Calculated properties

When Pa1 S6 Tl3 Y2 (space group C2/m) is calculated with HSE06 hybrid DFT, the calculated energy band gap is 0.00 eV.
When Bi1 Cl5 O20 Rb2 (space group P-1) is calculated with HSE06 hybrid DFT, the calculated energy band gap is 6.08 eV.
When Cr1 Cu1 O6 Pt1 (space group C2/c) is calculated with r²SCAN+U, the calculated energy band gap is 0.00 eV.
When Ga8 O8 Pt1 (space group Fm-3m) is calculated with r2SCAN meta-GGA, the calculated energy band gap is 2.21 eV.
We ran r2SCAN meta-GGA on Ga4 Rh1 Sc1 (space group Cmcm) and found that its calculated energy band gap is 0.00 eV.
When Li1 Nb1 Ru1 Sn1 (space group F-43m) is calculated with HSE06 hybrid DFT, the calculated energy band gap is 1.00 eV.
We ran r2SCAN meta-GGA on cubic CsLiMoO4 and found that its calculated energy band gap is 4.91 eV. Experiment gives it an optical gap of 4.2 eV (single crystal, optical absorption edge).
We ran r2SCAN meta-GGA on C1 Cr2 Ru1 (space group R3m) and found that its calculated energy band gap is 0.00 eV.
We ran HSE06 hybrid DFT on Cr1 Hf1 O6 Pt1 (space group P4_2nm) and found that its calculated energy band gap is 1.55 eV.
When KPdNpSe3 (space group Cmcm) is calculated with HSE06 hybrid DFT, the calculated energy band gap is 0.00 eV.
We ran HSE06 hybrid DFT on Ba2TmO3F (space group P4/nmm) (remark: 4f levels left out) and found that its calculated energy band gap is 4.98 eV.
When C20H42S2 (space group P-1) is calculated with r²SCAN+rVV10, the calculated energy band gap is 4.66 eV.